We ran DFT-PBEsol on Ge1 Mg1 O3 S1 Zn2 [Pmm2] and found that its average volume per atom is 16.5 A^3/atom.
We ran PET-OMat-S (machine-learned potential) on cubic MgO2 and found that its average volume per atom is 9.8 A^3/atom.
When In2 S1 Sb2 Se1 Te4 [Cm] is calculated with r²SCAN+D4, the average volume per atom is 30.3 A^3/atom.
When Au2 Cu1 Sc2 Zn1 [I4/mmm] is calculated with HISS, the average volume per atom is 17.2 A^3/atom.
We ran DFT (r2SCAN) on MgZnO2 [P-4m2] (-4.5% biaxial strain in the (001) plane) and found that its average volume per atom is 11.5 A^3/atom.
When Co2 Mg6 Ni3 Rh1 [Immm] is calculated with DFT (r2SCAN), the average volume per atom is 13.7 A^3/atom.
When β-Ge3N4 ((10-10) biaxial strain, ε = -1%) is calculated with DFT-PBEsol, the average volume per atom is 12.2 A^3/atom.
When Ti4CuZn [P4/mmm] is calculated with hybrid DFT (HSE06), the average volume per atom is 15.7 A^3/atom.
When Ag2 Ni2 Sb1 Sn1 [P4mm] is calculated with r²SCAN+rVV10, the average volume per atom is 16.8 A^3/atom.
We ran r²SCAN+D3(BJ) on SnS2 [R-3m] (-1.6% biaxial strain in the (0001) plane) and found that its average volume per atom is 22.5 A^3/atom.
We ran PET-OMat-S (machine-learned potential) on Al1 Hf1 In2 [I-4m2] and found that its average volume per atom is 20.9 A^3/atom.
Experiment gives unstrained LaTaO4 (Cmc21) a volume of 13.61 Å³/atom (diffraction). We ran hybrid DFT (HSE06) on LaTaO4 [Cmc21] (-1.5% biaxial strain in the (100) plane) and found that its average volume per atom is 13.4 A^3/atom.
When Hf3TiSn2 [Fmm2] is calculated with DFT (r2SCAN), the average volume per atom is 21.4 A^3/atom.
When Al2 N2 Ru1 Ti3 [P3m1] is calculated with DFT-PBEsol, the average volume per atom is 12.9 A^3/atom.
We ran PET-MAD-S 1.6+D3(BJ) (machine-learned potential) on At4 La4 S1 Se3 [Cm] and found that its average volume per atom is 38.0 A^3/atom.
Measurements on NaAsSe2 (Pc) find a volume of 25.47 Å³/atom (100 K, diffraction). We ran hybrid DFT (HSE06) on NaAsSe2 [R-3m] and found that its average volume per atom is 22.9 A^3/atom.
When Ge1 Si3 [Cmcm] is calculated with DFT (r2SCAN), the average volume per atom is 20.7 A^3/atom.
We ran hybrid DFT (HSE06) on AgCuZnSiS4 [I-4] and found that its average volume per atom is 19.6 A^3/atom.
When Hg4 Mg1 Se1 Te4 [R3m] is calculated with PET-OMAD-S (machine-learned potential), the average volume per atom is 33.2 A^3/atom.
We ran r²SCAN+D3(BJ)+SOC on Cd2HgZnTe2SeS [Pmm2] and found that its average volume per atom is 28.7 A^3/atom.
We ran BEEF-vdW on As2 Ba1 Cu1 Sr1 [Cmc21] (remark: doubtful: it relaxed to a cell whose proportions differ from the given one's by over 8%) and found that its average volume per atom is 30.1 A^3/atom.
We ran rMS-RPBEl on Al1 Ta1 W2 [Fm-3m] and found that its average volume per atom is 16.0 A^3/atom.
Measurements on F3 V1 (R-3c) find a volume of 12.95 Å³/atom (diffraction). When F3 V1 [Pm-3m] is calculated with OFR2, the average volume per atom is 14.1 A^3/atom.
When Ba1 Pd6 Sn3 Sr2 [C2/m] is calculated with PET-MAD-S 1.6 (machine-learned potential), the average volume per atom is 24.6 A^3/atom.